DFT (r2SCAN) run on tetragonal AgCd2AlSe4 in I-42m, No. 121 finished: lowest zone-centre optic mode frequency (negative when imaginary) = 33.78 1/cm, lattice thermal conductivity at room temperature, averaged over x, y and z = 2.062 W m-1 K-1, phonon thermal conductivity perpendicular to the c-axis at room temperature = 2.066 W m-1 K-1, κph ∥ c at room temperature = 2.054 W m-1 K-1, mean phonon thermal conductivity κph at room temperature, excluding phonon-isotope scattering = 2.072 W m-1 K-1
DFT (LDA) run on hexagonal boron nitride in P-6m2, No. 187, at 1.5 GPa finished: computed energy band gap = 4.1 eV [measured: BN (P-6m2) at ambient pressure: optical gap 6.04 eV (deep-UV cryogenic micro-photoluminescence of the exciton)]
SG4 run on trigonal Zn2ZrN2 in P-3m1, No. 164, on the lattice of Mg2ZrN2 finished: DOS within ~0.2 eV of EF = 0.126 states/eV per atom
DFT (PBEsol) run on L12 Pt3Ni, +2.25% shear strain between [110] and [001] (remark: without LO-TO splitting) finished: highest Γ-point phonon frequency = 215 1/cm
PET-OMAD-S (machine-learned potential) run on orthorhombic Pt2AlGe in Pmc2_1, No. 26 finished: G_VRH = 55.25 GPa, aggregate Young's modulus Y (VRH) = 148.4 GPa, max. Γ phonon freq. (computed cell) = 338.2 1/cm, VRH Poisson's ratio = 0.343, polycrystalline longitudinal elastic wave velocity vl = 4.232 km/s, isotropic aggregate VS = 2.069 km/s
DFT (PBEsol) run on hexagonal SnPbSeTe in P6_3mc, No. 186 (remark: doubtful: it includes the strain energy of another functional's geometry) finished: E_f = -0.2 eV/atom
DFT (r2SCAN) run on monoclinic scandium vanadate in P2/c, No. 13, -2.4% uniaxial strain along [010], other dimensions held finished: mean distance to the closest neighbouring atom = 1.820 Å, min. Sc–1NN distance = 2.101 Å, first-shell Sc bond distance (max.) = 2.327 Å
PET-OMat-S+D3(BJ) (machine-learned potential) run on cubic CaLu2O4 in Fd-3m, No. 227 (remark: without LO-TO splitting) finished: highest Γ-point phonon frequency = 586 1/cm